Calculated properties

| crystal | symmetry | system | theory | remark | electron band mass [m_e] | experimental value |
|---|---|---|---|---|---|---|
| Zn2SSe | P3m1 | -3.6% biaxial strain in the (0001) plane | r²SCAN | - | 0.17 | - |
| trigonal Mg3Se2Te | P3m1, No. 156 | - | PBEsol | - | 0.19 | - |
| tetragonal Pb3Ti2O7 | I4/mmm, No. 139 | same cell size and shape as Pb3Zr2O7 | PBE | - | 0.88 | - |
| monoclinic Ge2HfN4 | P2_1/m, No. 11 | - | PBEsol | - | 0.39 | - |
| trigonal WSSe | P3m1, No. 156 | (0001) plane strained biaxially by +2.4%, remaining dimensions unchanged | rev-vdW-DF2 | - | 0.42 | - |
| rhombohedral Bi2FeAlO6 | R3, No. 146 | uniaxial strain ∥ [0001]: +3% | PBE | doubtful | 6.90 | - |
| rhombohedral PI3 | R-3, No. 148 | pressurized to 4 GPa | LDA | - | 0.34 | - |
| trigonal ZnSiN2 | P3m1, No. 156 | - | SCAN | - | 0.23 | - |
| monoclinic ordered In0.125Ga0.875Se0.5S0.5 | Cm, No. 8 | - | PBE+D3 | - | 0.14 | - |
| trigonal ordered SnS1.4Se0.6 | P3m1, No. 156 | - | r²SCAN+D3(BJ) | - | 0.37 | - |
| MgHg2S3 | Pmn21 | - | LDA | - | 0.08 | - |
| orthorhombic SeBr4 | P2_12_12_1, No. 19 | - | TASK | - | 1.04 | - |
| rhombohedral Sr2BN2Br | R-3m, No. 166 | (0001) plane strained biaxially by -3%, remaining dimensions unchanged | revPBE+D3(BJ) | - | 0.40 | - |
| Al6PAs5 | Pm | -1.5% biaxial strain in the (001) plane | LDA | - | 0.30 | - |
| Sb2SeTe2 | - | two-dimensional structure, +1% uniaxial strain along the shortest lattice vector | PBEsol | - | 0.10 | - |
| W4S3Se4Te | Cm | +1.6% uniaxial strain along [010], other dimensions held | rev-vdW-DF2 | doubtful | 0.46 | - |
| Pb2TiSnO6 | P4/mmm | - | TPSS | - | 0.29 | - |
| monoclinic Na2CO3 | C2/m, No. 12 | -1.5% (001) biaxial strain | r²SCAN | - | 0.61 | - |
| orthorhombic La2YScO6 | Amm2, No. 38 | pressurized to 10 GPa | PBEsol | doubtful | 0.97 | - |
| Sr2CaHf2O7 | I4mm | at 4.5 GPa | r²SCAN | - | 0.51 | - |
| monoclinic TiSiO4 | C2, No. 5 | - | r²SCAN+rVV10 | - | 2.36 | - |
| trigonal ZrSiC2 | P3m1, No. 156 | - | PBE | doubtful | 0.74 | - |
| LaYNb2O8 | I-4 | on the lattice of LaScNb2O8 | RPBE | - | 3.40 | - |
| ZrPtS2Se2 | - | two-dimensional structure | r²SCAN | - | 0.40 | - |
| cubic perovskite CsCdF3 | - | +2% (111) biaxial strain | LDA | - | 0.38 | - |
| gamma-CuBr | F-43m, No. 216 | +2% (111) biaxial strain | PBEsol | - | 0.11 | unstrained CuBr (F-43m): electron mass 0.28 m_e |
| rock-salt AgCl | Fm-3m, No. 225 | uniaxial strain ∥ [110]: -0.75% | PBEsol+D3 | - | 0.25 | unstrained AgCl (Fm-3m): electron mass 0.43 m_e (polaron mass, cyclotron resonance) |
| rock-salt RbI | Fm-3m | - | GLLB-SC | - | 0.38 | electron mass 0.365 mₑ (the bare band mass, the polaron's being 0.72) |
| Ba2LaNbO6 | C2/m | +1.5% biaxial strain in the (010) plane, other dimensions held | AM05 | - | 0.76 | - |
| rhombohedral ordered LaGa0.5Al0.5O3 | R-3, No. 148 | same cell size and shape as In2GaAlO6 | PBEsol | - | 0.77 | - |
| M'-LuTaO4 | P2/c, No. 13 | - | PBEsol | - | 1.88 | - |
| Cs6O2BrI | P4/mmm | - | r²SCAN | - | 0.37 | - |